DFT (PBE) gives Co2Cu2AlGaAs2 (P21) (2 + 2 superlattice) a density of 7.230 g/cm³, a mean distance to the nearest neighbour of 2.353 Å, a lattice constant a of 5.868 Å, a lattice constant b of 5.911 Å, a lattice constant c of 6.509 Å and a β of the conventional cell of 90.04 °.
DFT (PBE) predicts that TiN (titanium nitride) has a density of 5.366 g/cm³, a mean distance to the nearest neighbour of 2.123 Å, a lattice constant a of 4.247 Å and a mean distance from Ti to its 6 nearest neighbours of 2.123 Å. In the lab, it shows a density of 5.39 g/cm³ and a = 4.24 Å.
DFT (PBEsol) gives monoclinic InBAl<sub>2</sub>Sb<sub>2</sub>AsP (Pm, no. 6) (m/n superlattice, m = 2, n = 2) a density of 4.665 g/cm³, a mean distance to the nearest neighbour of 2.356 Å, a lattice constant a of 5.769 Å, a lattice constant b of 3.992 Å, a lattice constant c of 16.35 Å and a β of the conventional cell of 90.01 °.
PBE+D3(BJ) gives hexagonal WMoSe<sub>2</sub>S<sub>2</sub> (P-6m2, no. 187) (m/n superlattice, m = 4, n = 4) a density of 7.491 g/cm³, a mean distance to the nearest neighbour of 2.458 Å, a lattice constant a of 3.213 Å, a lattice constant c of 24.88 Å, a mean distance from Se to its 3 nearest neighbours of 2.524 Å and a mean distance from S to its 3 nearest neighbours of 2.412 Å.
DFT (PBE) gives wurtzite GaP (P6<sub>3</sub>mc, no. 186) a density of 4.011 g/cm³, a mean distance to the nearest neighbour of 2.381 Å, a lattice constant a of 3.880 Å, a lattice constant c of 6.394 Å and a mean distance from Ga to its 4 nearest neighbours of 2.383 Å. When GaP (P63mc) is measured, a = 3.839, c = 6.34 Å (nanostructure, powder X-ray diffraction). When GaP (cubic, F-43m) is measured, the density is 4.138 g/cm³ (300 K).
DFT (PBE) predicts that rhombohedral Pt<sub>3</sub>SnPbTeS (R3m, no. 160) (m/n superlattice, m = 1, n = 1) has a density of 10.73 g/cm³, a mean distance to the nearest neighbour of 2.506 Å, a lattice constant a of 6.417 Å, a lattice constant c of 13.94 Å, a mean distance from Pb to its 6 nearest neighbours of 3.160 Å and a mean distance from Sn to its 6 nearest neighbours of 2.990 Å.
DFT (PBE) predicts that Cd2STe (P3m1) has a density of 5.154 g/cm³, a mean distance to the nearest neighbour of 2.647 Å, a lattice constant a of 4.434 Å, a lattice constant c of 7.276 Å and a mean distance from S to its 4 nearest neighbours of 2.633 Å.
DFT (PBE) gives tetragonal CoNiSi<sub>4</sub> (cobalt nickel silicide) (P4/mmm, no. 123) (m/n superlattice, m = 1, n = 1) a density of 4.894 g/cm³, a mean distance to the nearest neighbour of 2.323 Å, a lattice constant a of 3.813 Å, a lattice constant c of 5.368 Å, a mean distance from Ni to its 8 nearest neighbours of 2.344 Å and a mean distance from Co to its 8 nearest neighbours of 2.318 Å.
DFT (PBEsol) predicts that YIrMg (Imma) has a density of 8.670 g/cm³, a mean distance to the nearest neighbour of 2.738 Å, a lattice constant a of 5.745 Å, a lattice constant b of 5.812 Å, a lattice constant c of 7.008 Å and a mean distance from Mg to its 6 nearest neighbours of 2.752 Å.
DFT (PBEsol) predicts that Mg2LiAu (P-3m1) (3 + 3 superlattice) has a density of 5.834 g/cm³, a mean distance to the nearest neighbour of 2.776 Å, a lattice constant a of 4.646 Å, a lattice constant c of 11.53 Å, a mean distance from Li to its 8 nearest neighbours of 2.897 Å and a mean distance from Au to its 8 nearest neighbours of 2.825 Å.
DFT (PBE) gives orthorhombic ScNbO<sub>4</sub> (scandium niobium oxide) (Cmmm, no. 65) a density of 4.605 g/cm³, a mean distance to the nearest neighbour of 2.008 Å, a lattice constant a of 6.708 Å, a lattice constant b of 6.921 Å, a lattice constant c of 3.136 Å and a mean distance from Nb to its 6 nearest neighbours of 2.008 Å.
DFT (PBE) gives trigonal NaLiAl<sub>2</sub>S<sub>4</sub> (sodium lithium aluminum sulfide) (P3m1, no. 156) (m/n superlattice, m = 3, n = 3) a density of 2.003 g/cm³, a mean distance to the nearest neighbour of 2.280 Å, a lattice constant a of 3.840 Å, a lattice constant c of 41.31 Å, a mean distance from Li to its 3 nearest neighbours of 2.329 Å and a mean distance from Na to its 3 nearest neighbours of 2.578 Å.
DFT (PBEsol) gives monoclinic ordered Sn<sub>0.25</sub>Ge<sub>0.75</sub>Se (Pm, no. 6) a density of 5.828 g/cm³, a mean distance to the nearest neighbour of 2.676 Å, a lattice constant a of 4.051 Å, a lattice constant b of 8.011 Å, a lattice constant c of 5.731 Å and a β of the conventional cell of 91.61 °.
DFT (r2SCAN) gives rhombohedral ordered Sn<sub>0.5</sub>Si<sub>0.5</sub> (R-3m, no. 166) a density of 4.500 g/cm³, a mean distance to the nearest neighbour of 2.554 Å, a lattice constant a of 4.208 Å, a lattice constant c of 21.19 Å and a mean distance from Si to its 4 nearest neighbours of 2.535 Å.
DFT (PBEsol) predicts that hexagonal intermetallic CoIr (P-6m2, no. 187) (m/n superlattice, m = 1, n = 1) (remark: not the ground state) has a density of 16.72 g/cm³, a mean distance to the nearest neighbour of 2.561 Å, a lattice constant a of 2.648 Å, a lattice constant c of 4.108 Å, a mean distance from Co to its 12 nearest neighbours of 2.604 Å and a mean distance from Ir to its 12 nearest neighbours of 2.604 Å.
DFT (PBEsol) gives Cd3STeSe (No. 25) (2 + 2 superlattice) a density of 5.522 g/cm³, a mean distance to the nearest neighbour of 2.595 Å, a lattice constant a of 4.351 Å, a lattice constant b of 13.06 Å, a lattice constant c of 12.19 Å and a mean distance from Se to its 4 nearest neighbours of 2.651 Å.